Computed values

compound; space group; case; observed; theory; theoretical band gap [eV]
alpha-GeSe; Pnma; -; band gap = 1.0 eV (single crystal, optical absorption); GW (G0W0@PBE); 0.83
tetragonal Sr2Hf2O5Te; I422; under 4 GPa; -; DFT-PBEsol; 1.65
tetragonal BaSrO2; P4/mmm; under 12 GPa; -; GW (G0W0@PBE); 3.08
cubic InAlC; F-43m; -; -; DFT-PBEsol; 0.00
CrB-type CaSi; -; -3% uniaxial strain parallel to [010]; -; DFT-PBEsol; 0.00
zinc-blende ZnS; F-43m; -0.5% biaxial strain in the (111) plane; unstrained ZnS (β, zincblende, F-43m): band gap = 3.84 eV; HSE06@PBE; 3.43
rhombohedral ZrCrCN; R3m; under 5 GPa; -; DFT-PBE; 0.00
hexagonal LaCl3; P63/m; +3.6% biaxial strain in the (0001) plane; unstrained LaCl3 (P63/m): optical gap = 6.53 eV (10 K, luminescence excitation spectrum); HSE06@PBE; 6.30
In3AlP2As2; Cm; +1% biaxial strain in the (001) plane; -; vdW-DF-C09; 0.61
cubic YLu3Ni4Sb4; P-43m; under 12 GPa; -; HSE03; 0.31
monoclinic Mg2CdIn2SiO8; Cm; -1.6% (001) biaxial strain; -; DFT-PBE; 1.46
PtS2; -; sheet; -; HSEsol; 2.57